First-principles data

crystal	space group	method	mean atomic volume [Å^3/atom]	expt.
Gd6NiTe2	P-62m	DFT-r2SCAN	27.5	-
NaPbF₃	R3c	DFT-r2SCAN	15.8	-
Ca₂Ge	Fm3̄m	r²SCAN+rVV10	30.3	Ca2Ge (P63mc): volume = 31.39 Å³/atom (diffraction)
BaGa₂Se₄	P1	DFT-HSE06	29.6	-
Ba₃OTe₂	P4/nmm	DFT-r2SCAN	36.5	-
Ca₃Au₇Sn₂Ge₂	Imm2	DFT-r2SCAN	21.1	-
La₆Rh₃Pd	R3	DFT-r2SCAN	26.9	-
Tl₂Cu₂SnS₄	Ibam	DFT-HSE06	23.5	volume = 22.58 Å³/atom (175 K, diffraction)
thortveitite-type Cd2As2O7	C2/m	DFT-HSE06	13.9	volume = 13.55 Å³/atom (293 K, diffraction)
ZnAl2GeN4	I-42m	DFT-r2SCAN	10.8	-
DyFeO3	Pm-3m	r²SCAN+U	11.3	DyFeO3 (Pnma): volume = 11.31 Å³/atom (293 K, diffraction)
DyCrTeO6	P-31c	r²SCAN+U	12.2	-
ZrPt₆Ga	P4/mmm	DFT-r2SCAN	15.6	-
NaZn₂InTe₄	I4̄	r²SCAN+rVV10	32.3	-
P2Se3	P21/c	HSE06+D3	23.0	-
In₂SeS	P3m1	vdW-DF-cx	32.0	-
MgGeAs2	I-42d	r²SCAN+rVV10	24.4	-
Nb₂VB₆	P6/mmm	r²SCAN+rVV10	8.7	-
Ba2InSbSe5	Cmc21	DFT-HSE06	30.5	volume = 29.56 Å³/atom (153 K, diffraction)
NaCa3MgFeSi4O14	P1	DFT-r2SCAN	12.8	-
Y₄Ge₂N	I4/mmm	DFT-r2SCAN	22.8	-
Ba₄P₂O	Cmce	r²SCAN+rVV10	31.4	-
Mg₃Ir₂P₂	C2/m	DFT-r2SCAN	16.3	-
Ba4Nb14O23	Cmmm	DFT-r2SCAN	13.2	volume = 13.10 Å³/atom (diffraction)
Rb₂Cd(CO₃)₂	R3̄m	DFT-r2SCAN	14.3	-
La₃Sb₂S	P3̄m1	r²SCAN+rVV10	31.4	-
Er₂GaS	Cmcm	r²SCAN+rVV10	21.2	-
NaMnCl₄	P2/c	r²SCAN+rVV10	22.9	-
Sc3Co3Al	Cmcm	DFT-r2SCAN	16.1	-
MnFe₄	Fmmm	DFT-r2SCAN	12.1	-
W₂B	I4/mcm	DFT-r2SCAN	12.2	volume = 12.26 Å³/atom (diffraction)
SrAl2O4	P21	r²SCANh	13.6	volume = 13.71 Å³/atom (diffraction)